YSc<sub>2</sub>Hf<sub>3</sub>N<sub>6</sub> [No. 12], under biaxial strain of +1% in the (010) plane
functional: r2SCAN
mean density of states in a window of roughly ±0.4 eV centred on E<sub>F</sub>: 0.237 states/eV per atom
energy relative to the unstrained structure: 3.628 meV atom⁻¹
mean in-plane normal stress in the tension-positive convention: 5.046 GPa

TeSe2 [Pa-3]
functional: LDA
mean density of states in a window of roughly ±0.4 eV centred on E<sub>F</sub>: 0.436 states/eV per atom

Ca<sub>2</sub>RuO<sub>4</sub> [No. 64]
functional: MS-PBEl
mean density of states in a window of roughly ±0.4 eV centred on E<sub>F</sub>: 0.263 states/eV per atom
spin polarization near the Fermi level: -53.18 %
largest local magnetic moment (spin contribution): 1.434 Bohr magnetons
measured: Ca2RuO4 (S-Pbca (insulating)): ordered moment = 1.3 μB (for Ru, neutron powder diffraction)

MoTe2 [P21/m]
functional: rev-vdW-DF2
mean density of states in a window of roughly ±0.4 eV centred on E<sub>F</sub>: 0.377 states/eV per atom